Calculated properties

[mBEEF] SrPtGa (P-6m2): calculated energy band gap = 0.00 eV
[GGA-PBEsol] BiSbSiO5 (Cm): calculated energy band gap = 2.55 eV
[GLLB-SC] chalcopyrite MgSiP2, -2.25% uniaxial deformation along [001]: calculated energy band gap = 2.28 eV [measured: unstrained MgSiP2 (chalcopyrite, I-42d): band gap = 2.34 eV (UV-vis-NIR transmittance)]
[r2SCAN+SOC] YAg3Ge (P4mm): calculated energy band gap = 0.00 eV
[HSE06+D3(BJ)] Pt5S3Se5Te2 (P3m1), at 2 gigapascals: calculated energy band gap = 0.00 eV
[HSE] YCu3Ge (P4mm), in the unit cell of YPt3Ge: calculated energy band gap = 0.00 eV
[HSE] Ru7Cu (Fm-3m): calculated energy band gap = 0.00 eV
[evGW@r2SCAN] InPS3Se (P1), [001] axis strained by +3%, remaining dimensions unchanged: calculated energy band gap = 3.87 eV
[PBEsol+SOC] hexagonal Co3N, +1.5% uniaxial deformation along [0001]: calculated energy band gap = 0.00 eV
[HSE06+D3(BJ)] ZrPtS2Se2 (Pm): calculated energy band gap = 0.94 eV
[r2SCAN+rVV10] TiSnTe4 (P3m1), (0001) biaxial strain, ε = +1.5%: calculated energy band gap = 0.00 eV
[HSE] MoSiGe (P3212), biaxially strained by +1.5% in the (0001) plane, cell otherwise fixed: calculated energy band gap = 0.50 eV
[HSE] Li2GaAlSe4 (I-42m): calculated energy band gap = 2.70 eV
[GGA-PBEsol] Fe6Pt4NiPd (I4/mmm): calculated energy band gap = 0.00 eV
[r2SCAN+rVV10] Co3PdMn4 (Im-3m): calculated energy band gap = 0.00 eV
[WC] Cu2AuZn3 (P4/mmm), in the unit cell of Pt2AuZn3: calculated energy band gap = 0.00 eV
[HSEsol] ordered PtSe1.5Te0.5 (P3m1): calculated energy band gap = 0.00 eV
[HSE] ordered In0.25Al0.75P (P-4m2), at 2 gigapascals: calculated energy band gap = 2.20 eV
[r²SCAN] PtSn3S7Se (R3m): calculated energy band gap = 0.95 eV
[AM05+SOC] HfTiWPd (P4mm): calculated energy band gap = 0.00 eV
[CAM-B3LYP] TiSiC2 (Cm): calculated energy band gap = 4.93 eV
[TASK] Rb4ZnAs2 (R-3m): calculated energy band gap = 2.57 eV
[r2SCAN+rVV10] GaSc2In3N6 (P3m1): calculated energy band gap = 1.89 eV
[HSEsol] Co2Si3 (P-3m1): calculated energy band gap = 0.00 eV